Experimentally, GaP0.5As0.5 (alloy, F-43m) has a band gap of 2.0 eV (300 K). We ran hybrid DFT (HSE06) on CuPt-ordered GaP<sub>0.5</sub>As<sub>0.5</sub> and found that its theoretical band-gap energy is 1.61 eV.
We ran PBE+D3(BJ) on hexagonal KLaF<sub>4</sub> in P-6m2, no. 187 and found that its formation enthalpy is -3.84 eV/atom.
When GaScO3 in C2/m (on the lattice of GaAlO3) is calculated with DFT (PBE), the theoretical band-gap energy is 4.17 eV.
We ran DFT (PBEsol) on ScNbO4 in P-4m2 (remark: without LO-TO splitting) and found that its maximum zone-center phonon frequency (no LO-TO splitting) is 659 cm^-1.
When LuNiFeO4 in R3m (-3% biaxial strain in the (0001) plane) is calculated with DFT (PBE), the mean atomic volume is 11.4 A^3/atom.
When CaCoSi<sub>2</sub>O<sub>6</sub> pyroxene (under uniaxial strain of +2% in the [010] direction) is calculated with MACE-MPA-0 (machine-learned potential), the total energy per atom referenced to zero strain is 1.642 meV per atom and the stress along the uniaxial loading direction (positive for tension) is 2.283 GPa.
Experimentally, Mg0.5Zn0.5O (alloy, P63mc) has a band gap of 4.5 eV (film). When trigonal ordered Mg<sub>0.5</sub>Zn<sub>0.5</sub>O in P3m1, no. 156 (ε<sub>biax</sub> = -4.5% in the (0001) plane, all other strains zero) is calculated with GW (G0W0@PBE), the theoretical direct band gap is 3.867 eV.
We ran DFT (LDA) on tetragonal NaTmO<sub>2</sub> in I4<sub>1</sub>/amd, no. 141 and found that its maximum atom-resolved spin moment is 1.770 μ_B.